Computed values

At the PBE+U level, TiAl2BaO6 (space group R32) shows a hole effective mass (harmonic mean over directions) of 1.075 m_e.
At the MS2 level, Sn3Sr (space group Pm-3m) (lattice parameters set to SrPb3 values) (remark: doubtful) shows a DOS near EF (about ±0.2 eV) of 0.444 states/eV per atom and a mean Fermi speed of 4.514 10⁵ m/s.
According to GFN1-xTB (tight binding), WMo3S4Se4 (space group Pm) (-2% biaxial strain in the (001) plane) (remark: doubtful: it relaxed to a cell whose proportions differ from the given one's by over 8%) has an electron effective mass m* of 0.80 m_e.
At the DFT-PBEsol level, AlCoAg2 (space group P4/mmm) (remark: without LO-TO splitting) shows a maximum zone-center phonon frequency (no LO-TO splitting) of 274 1/cm.
At the DFT-PBEsol level, a two-dimensional crystal of tantalum(IV) selenide shows a lowest zone-center optical phonon frequency (negative if imaginary) of 135.0 1/cm.
At the DFT-PBE level, titanium monosilicide (space group Cmmm) (-1.2% axial strain in the [001] direction) shows a DOS near EF (about ±0.2 eV) of 0.606 states/eV per atom, a mean Fermi speed of 4.407 10⁵ m/s, a ΔE vs. the undeformed cell of 1.138 meV atom⁻¹ and a σ_uniaxial (tensile > 0) of -1.912 GPa.
At the r2SCAN0 level, Ga3PAsSb (space group P3m1) shows a theoretical Eg of 1.30 eV.
According to DFT-PBE, Nb3Hf5N8 (space group P2/m) (-1% axial strain in the [100] direction) has a DOS near EF (about ±0.4 eV) of 0.323 states/eV per atom, a ΔE vs. the undeformed cell of 1.223 meV atom⁻¹ and a σ_uniaxial (tensile > 0) of -3.325 GPa.
According to DFT-r2SCAN, Ag3VO4 (space group C2/c) (-0.75% biaxial strain in the (001) plane) (remark: without LO-TO splitting) has a maximum zone-center phonon frequency (no LO-TO splitting) of 816 1/cm. In the lab, unstrained Ag3VO4 (C2/c) shows a highest zone-centre phonon of 822 cm⁻¹ (powder, 295 K, Raman spectroscopy).
At the DFT-PBEsol level, beta-trigermanium tetranitride (space group P63/m) (+1.2% axial strain in the [1-100] direction) shows a length of lattice vector c of 3.078 angstrom, a calculated density of 5.235 g/cm³, a mean nearest-neighbor separation of 1.838 angstrom, a smallest first-neighbour distance of germanium of 1.836 angstrom, a distance from Ge to its farthest first-shell neighbor of 1.856 angstrom and an average lateral strain of -0.354 %. In experiments on unstrained Ge3N4 (phase not stated), the density is 5.25 g/cm³ (300 K). In experiments on unstrained Ge3N4 (β, P63/m), a = 8.032, c = 3.078 Å.
According to DFT-PBEsol, TeMoO6 (space group P6/mmm) has a calculated density of 4.520 g/cm³, a mean nearest-neighbor separation of 1.900 angstrom, an a of 7.321 angstrom, a length of lattice vector c of 7.587 angstrom and an average nearest-neighbor distance at the 6-coordinate Te site of 1.923 angstrom.
At the SevenNet-l3i5 (machine-learned potential) level, GeZrN2 (space group R-3m) shows an elastic tensor component C44 of 4.48 GPa, a polycrystalline Poisson's ratio ν (Hill average) of 0.433, an isotropic aggregate VP of 6.120 km s⁻¹, a transverse sound velocity vt of the polycrystalline aggregate of 2.110 km s⁻¹ and a θD from elastic constants of 300.1 K.